compound & symmetry & system & functional & remark & result & experiment \\
\hline
InBNP & P3m1 & - & GGA-PBE & - & heat of formation -0.1 eV/atom & - \\
NiSe$_2$ & Pa-3 & neutral nickel-site vacancy (V$_{Ni}$), 24-atom cell & GGA-PBE & - & DOS within ~0.4 eV of E$_F$ 0.604 states/eV per atom & - \\
Zn3CdTe3Se & R3m & - & GGA-PBEsol & - & mean atomic volume 28 Å^3/atom & - \\
TiSi & Cmmm & (010) surface, 10.3 Å film & GGA-PBE & - & E$_{vac}$ − E$_F$ 3.7 eV & - \\
lautite (CuAsS) & Pnma & - & GGA-PBE & doubtful: it includes the strain energy of another functional's geometry & heat of formation -0.1 eV/atom & formation enthalpy = -64.11 kJ/mol (298 K, EMF with Cu+ solid electrolyte) \\
PdAgCuIn(11-20) surface & P3m1 & 6.1 Å film & PW91 & doubtful: it includes the strain energy of another functional's geometry & surface energy σ 0.9 J m-2 & - \\
HfC & P6$_3$mc & neutral hafnium-site vacancy (V$_{Hf}$) (site 1 of 2), 32-atom cell & revPBE & doubtful: the moment doesn't fit the electron count, so bands are partly filled on this k-mesh & net spin magnetization integrated over the cell 1.124 μB; maximum atom-resolved spin moment 0.307 μB & - \\
La$_2$Ni$_2$In(1 0 0) surface & P4/mbm & 7.5 Å film & r2SCAN meta-GGA & - & computed E$_g$ 0.0 eV & bulk La2Ni2In (tetragonal Mo2FeB2 type, P4/mbm): band gap = 0 eV (metallic, no gap) \\
Si$_2$GeSn & Cm & - & LAK & doubtful: it includes the strain energy of another functional's geometry & heat of formation 0.2 eV/atom & - \\
Cd3ZnTe2Se2 & Cmm2 & - & PBEsol+D3 & - & mean atomic volume 28 Å^3/atom & - \\
Si$_2$CGe & Pm & neutral carbon-site vacancy (V$_{C}$) (next to 3 Ge and 1 Si), 32-atom cell & GFN1-xTB (tight binding) & - & DOS within ~0.4 eV of E$_F$ 0.225 states/eV per atom & - \\
Si6Sn3GeC2 & P3 & neutral Si-on-C antisite (site 1 of 2), 36-atom cell, from the pure elements & PET-MAD-S 1.6 (machine-learned potential) & - & energy of formation 0.2 eV & - \\
BaAl4 & I4/mmm & (100) surface, 13.6 Å film & GGA-PBE & - & DOS within ~0.2 eV of E$_F$ 0.364 states/eV per atom & - \\
ZnCdTe$_2$(1 1 0) surface & I-42d & 6.7 Å film & GGA-PBEsol & - & ionisation energy 5.3 eV & - \\
SrMgO$_2$ & Pnma & - & GGA-PBEsol & - & cell parameter a 5.688 angstrom; lattice parameter b 3.397 angstrom; length of lattice vector c 10.85 angstrom; ρ 4.562 g/cm³; average nearest-neighbour interatomic distance 2.158 angstrom; shortest interatomic distance d$_{min}$ 2.046 angstrom & - \\
YOI & P4/nmm & sheet, 2 layers & PBE+D3(BJ) & - & cleavage energy 0.3 J m-2 & - \\